According to r²SCAN, tetragonal MgCu2Ge [I41/amd] has a V/N of 15.2 Å³ per atom.
According to r²SCAN+rVV10, orthorhombic trifluorosulfonium tetrafluoroborate ((SF3)(BF4)) [Pnma] has a V/N of 12.3 Å³ per atom. Measurements on it find a volume of 13.77 Å³/atom (diffraction).
At the r²SCAN+rVV10 level, InGeAsS [P3m1] shows a V/N of 25.2 Å³ per atom.
According to r²SCAN+rVV10, cubic Zr3Ag [Fm-3m] has a V/N of 20.9 Å³ per atom. In the lab, Zr3Ag (P4/mmm) shows a volume of 20.78 Å³/atom (diffraction).
According to r²SCAN+rVV10, cubic Sc2O [Pn-3m] has a V/N of 18.4 Å³ per atom.
According to r²SCAN, cubic HfIr2 [Fm-3m] has a V/N of 18.9 Å³ per atom.
According to PBEsol, monoclinic PtPo7O16 [C2] has a V/N of 13.5 Å³ per atom.
At the r²SCAN level, LaY3O6 [Ia-3] shows a V/N of 15.8 Å³ per atom.
According to r²SCAN, D03 TaW3 has a V/N of 16.3 Å³ per atom.
According to r²SCAN, monoclinic Hf3Zr2NbN6 [C2/m] has a V/N of 11.6 Å³ per atom.
According to HSE06, rhombohedral silver niobate (AgNbO3) [R3c] has a V/N of 12.3 Å³ per atom. As measured, AgNbO3 (Pbcm) has a volume of 12.15 Å³/atom (292 K, diffraction).
According to r²SCAN, cubic Hf3SiO8 [P-43m] has a V/N of 10.4 Å³ per atom.